First-principles data

Calculations on LaFe3B4O12 (R32, #155) ((0001) biaxial strain, ε_∥ = +1.5%, ε_⊥ = 0) with PBEsol+U (remark: not the ground state) yield a maximum atom-resolved spin moment of 4.264 μB.

Calculations on cubic PbHfO3 (Pm-3m) with PW91 yield a computed E_gap of 2.48 eV. Measurements on PbHfO3 (perovskite, Pbam) find a band gap of 3.4 eV (optical measurement).